PBEsol gives calcium metagermanate perovskite (space group Pnma, orthorhombic) (+1% axial strain along [001] at fixed cross-section) (remark: without LO-TO splitting) a highest optical phonon frequency at Γ of 740 cm^-1.

optB88-vdW gives Pb2SSe (space group I41/amd) (remark: without LO-TO splitting) a highest optical phonon frequency at Γ of 167 cm^-1.

PBEsol gives Sr₂OPo (space group P4/nmm, tetragonal) (applied [001]–[110] shear of +3%) (remark: without LO-TO splitting) a highest optical phonon frequency at Γ of 382 cm^-1.

optB88-vdW gives 3R-tantalum disulphide (-1% uniaxial strain parallel to [0001]) (remark: without LO-TO splitting) a highest optical phonon frequency at Γ of 400 cm^-1. In experiments on unstrained TaS2 (2H, P63/mmc), the highest zone-centre phonon is 404 cm⁻¹ (single crystal, 300 K, Raman spectroscopy).

rVV10 gives Ga₄Te₃Se (space group P3m1, trigonal) (under 3 GPa) (remark: without LO-TO splitting) a highest optical phonon frequency at Γ of 287 cm^-1.

PBEsol predicts that AlGaAs₂ (space group P3m1, trigonal) (remark: without LO-TO splitting) has a highest optical phonon frequency at Γ of 354 cm^-1.

LDA gives wurtzite magnesium telluride (-3% uniaxial strain parallel to [112̄0]) (remark: without LO-TO splitting) a highest optical phonon frequency at Γ of 274 cm^-1.

PET-OMAD-S (machine-learned potential) predicts that cobalt cyanamide (space group P6₃/mmc, hexagonal) (under biaxial strain of -2% in the (0001) plane) (remark: without LO-TO splitting) has a highest optical phonon frequency at Γ of 1901 cm^-1.

PBEsol predicts that Rb3TeF (space group Pm-3m) (remark: without LO-TO splitting) has a highest optical phonon frequency at Γ of 187 cm^-1.

rVV10 predicts that MgLi₂Br₄ (space group Cmmm, orthorhombic) (applied [100]–[001] shear of +2.25%) (remark: without LO-TO splitting) has a highest optical phonon frequency at Γ of 337 cm^-1.

PET-OMAD-S (machine-learned potential) gives GaB3Sb2As2 (space group Cm) (+2% uniaxial strain along [010], other dimensions held) (remark: without LO-TO splitting) a highest optical phonon frequency at Γ of 619 cm^-1.

PBEsol predicts that Ni₂ZrLaGe₂ (space group P3̄m1, trigonal) (remark: without LO-TO splitting) has a highest optical phonon frequency at Γ of 246 cm^-1.

BEEF-vdW predicts that RhCa₃Sr (space group Pm3̄m, cubic) (remark: without LO-TO splitting) has a highest optical phonon frequency at Γ of 182 cm^-1.

PBEsol gives AlIn₃As₂Sb₂ (space group P3m1, trigonal) (-2% uniaxial strain parallel to [0001]) (remark: without LO-TO splitting) a highest optical phonon frequency at Γ of 335 cm^-1.

PET-OMat-S+D3(BJ) (machine-learned potential) gives Ga₇NP₃As₃ (space group R3m, rhombohedral) (remark: without LO-TO splitting) a highest optical phonon frequency at Γ of 569 cm^-1.

LDA gives HgInF₃ (space group Pm3̄m, cubic) (remark: without LO-TO splitting) a highest optical phonon frequency at Γ of 435 cm^-1.

PBEsol gives Rb2Ga2SiGe (space group P-6m2) (+1% biaxial strain in the (0001) plane) (remark: without LO-TO splitting) a highest optical phonon frequency at Γ of 340 cm^-1.

PBEsol predicts that AuCs₂H₅ (space group I4mm, tetragonal) (remark: without LO-TO splitting) has a highest optical phonon frequency at Γ of 2040 cm^-1.

r2SCAN gives L21 InPd₂Mn (under biaxial strain of +0.75% in the (001) plane) (remark: without LO-TO splitting) a highest optical phonon frequency at Γ of 184 cm^-1.

MACE-MPA-0 (machine-learned potential) gives Al₂MnCr₃ (space group P4mm, tetragonal) (keeping the Cr₃MnGa₂ lattice) (remark: without LO-TO splitting) a highest optical phonon frequency at Γ of 320 cm^-1.

PBEsol gives IrRu₇ (space group P6̄m2, hexagonal) (remark: without LO-TO splitting) a highest optical phonon frequency at Γ of 264 cm^-1.

PBEsol gives RuLa₃Sb (space group Pm3̄m, cubic) (remark: without LO-TO splitting) a highest optical phonon frequency at Γ of 135 cm^-1.

PBEsol predicts that Zn₂N (space group Pnnm, orthorhombic) (keeping the Co₂N lattice) (remark: without LO-TO splitting) has a highest optical phonon frequency at Γ of 725 cm^-1.

MACE-MPA-0 (machine-learned potential) gives CoAg₂Sr₂O₂S₂ (space group I4/mmm, tetragonal) (remark: without LO-TO splitting) a highest optical phonon frequency at Γ of 386 cm^-1.

PBEsol gives double perovskite NbLa₂LiO₆ (remark: without LO-TO splitting) a highest optical phonon frequency at Γ of 706 cm^-1.

HSE06 predicts that SnAg₅ (space group P6̄2m, hexagonal) (under biaxial strain of +2% in the (0001) plane) (remark: without LO-TO splitting) has a highest optical phonon frequency at Γ of 152 cm^-1.

r2SCAN gives 4H-germanium (under biaxial strain of +3.6% in the (112̄0) plane, other dimensions fixed) (remark: without LO-TO splitting) a highest optical phonon frequency at Γ of 277 cm^-1. In the lab, unstrained Ge (diamond, Fd-3m) shows a highest zone-centre phonon of 300.6 cm⁻¹ (Raman).

SevenNet-0 (machine-learned potential) predicts that AlGa₃N₂Sb₂ (space group P3m1, trigonal) (remark: without LO-TO splitting) has a highest optical phonon frequency at Γ of 573 cm^-1.

r²SCAN+D3(BJ) predicts that stannic sulfide (space group Fd3̄m, cubic) (remark: without LO-TO splitting) has a highest optical phonon frequency at Γ of 326 cm^-1. Experimentally, SnS2 (P-3m1) has a highest zone-centre phonon of 339 cm⁻¹ (single crystal, room-temperature far-infrared reflectivity).

PET-OMat-S (machine-learned potential) predicts that Ti4WGa3 (space group P4/mmm) (remark: without LO-TO splitting) has a highest optical phonon frequency at Γ of 270 cm^-1.

r²SCAN+D3(BJ)-ATM gives Hf₂Ba₃O₇ (space group I4/mmm, tetragonal) (remark: without LO-TO splitting) a highest optical phonon frequency at Γ of 680 cm^-1.

PBEsol gives LuSeF (space group P4/nmm, tetragonal) (remark: without LO-TO splitting) a highest optical phonon frequency at Γ of 313 cm^-1.